First-principles data

Calculations on the (010) surface of Pb3CdSeTe3 (Cm) (4.4 Å film) with HISS yield an electron affinity of 3.13 eV.
With HLE16, we obtain for the (11-20) surface plane of Ba2H3I (P-3m1) (slab thickness = 6.7 Å) an ionization potential of 4.78 eV.
With r2SCAN+D3(BJ), we obtain for Cs2IrOCl5 (Cmcm) a magnetic moment of 0.22 μB/atom.
With rev-vdW-DF2, we obtain for Ag2N2C2SO (Pm) an electron effective mass of 0.76 m_e.
With DD-RSH-CAM, we obtain for a substitutional Te impurity at the S site (Te_S) (next to 1 Cd and 3 Hg) in MgCdHg6S8 (P-42m) (1 of 16 replaced) a calculated widest gap near the Fermi level of 1.050 eV and a calculated gap between filled and empty levels of 1.050 eV.
Calculations on a neutral Pt antisite on the In site (Pt_In) (4-fold site) in ScPtIn2 (C2/m) (simulation box of 32 atoms) with WC yield a density of states within about 0.4 eV of the Fermi level of 0.546 states/eV per atom.
With DFT-HSE06, we obtain for a substitutional Ir impurity at the Pt site (Ir_Pt) in PtPd3P (C2/m) (1 of 6 replaced) a density of states within about 0.4 eV of the Fermi level of 0.348 states/eV per atom.
With DFT-PBEsol, we obtain for La2IrAg (R-3m) (remark: doubtful) a density of states within about 0.2 eV of the Fermi level of 0.408 states/eV per atom.
With GAM, we obtain for the (11-20) surface plane of MgCd2ZnS4 (R3m) (slab thickness = 8.0 Å) (remark: doubtful: it includes the strain energy of another functional's geometry) a surface energy of 0.40 J/m2.
Calculations on CeMn2Si2 (I4/mmm) with DFT-PBEsol yield a density of states within about 0.4 eV of the Fermi level of 1.590 states/eV per atom, a spin polarisation near the Fermi level of -0.38 % and a largest spin moment on one atom of 1.801 μB.
With DFT-PBEsol, we obtain for the (110) surface plane of Cd2SeTe (I-42d) (slab thickness = 4.4 Å) an electron affinity of 3.62 eV.
Calculations on a substitutional O impurity at the F site (O_F) in Fr2NaTlF6 (Fm-3m) (O doping level: 16.7%) with TASK yield a net spin moment of the cell of 0.999 μB and a largest spin moment on one atom of 0.852 μB.
Calculations on Tl2HfSe3 (P2_1/m) with DFT-HSE06 yield a volume of 29.4 Å³/atom. As measured, it has a volume of 27.78 Å³/atom (296 K, diffraction).
Calculations on a substitutional Ga impurity at the Cd site (Ga_Cd) (site 3 of 6) in Cd6ZnSTe6 (P1) (1 of 12 replaced) with vdW-DF2 (remark: doubtful: it includes the strain energy of another functional's geometry) yield a substitution energy of 0.57 eV.
Calculations on the (11-20) surface of Ta2VC2 (R-3m) (4.6 Å film) with DFT-HSE06 (remark: doubtful: it includes the strain energy of another functional's geometry) yield a surface energy of 3.61 J/m2.
Calculations on Sb4Te3 (R-3m) with DFT-PBEsol yield a lattice constant a of 4.300 Å and a lattice constant c of 40.57 Å. Experimentally, it has a = 4.26, c = 41.55 Å (laitakarite type).
With DFT-HSE06, we obtain for a neutral Zr vacancy defect (v_Zr) (next to 5 N and 1 O) in Zr5N5O2 (C2/m) (pure-element reservoirs, 36-atom supercell) (remark: doubtful: it includes the strain energy of another functional's geometry) a formation energy of 6.91 eV.
Calculations on the (010) surface of RhNbO4 (P2/c) (11.4 Å film) with DFT-HSE06 yield a surface energy of 1.48 J/m2.
Calculations on a substitutional Cd impurity at the Cu site (Cd_Cu) in a sheet of CuC4N2H4Cl2 (1 of 4 replaced) with r2SCAN+D3(BJ)-ATM yield an ionization potential of 5.89 eV.
With DFT-PBEsol, we obtain for the (010) surface plane of YbNiC2 (Amm2) (slab thickness = 4.5 Å) (remark: 4f levels left out) an electron affinity of 3.86 eV.
Calculations on the (010) surface of In2ZrTe3 (C2/m) (6.4 Å film) with DFT-HSE06 (remark: doubtful: it includes the strain energy of another functional's geometry) yield a surface energy of 0.51 J/m2.
Calculations on a neutral Ge vacancy in Y6Ge2SbSe3 (P-1) (36-atom cell, from the pure elements) with PET-MAD-S 1.6 (machine-learned potential) yield a formation energy of 2.92 eV.
With DFT-HSE06, we obtain for Cd substituting for Pd in PdAl (P213) (1 in 32) a density of states within about 0.4 eV of the Fermi level of 0.163 states/eV per atom.
With DFT-HSE06, we obtain for AlGa5Si6P6 (Cm) a mean distance from Al to its 4 nearest neighbours of 2.364 Å and a mean distance from Ga to its 4 nearest neighbours of 2.381 Å.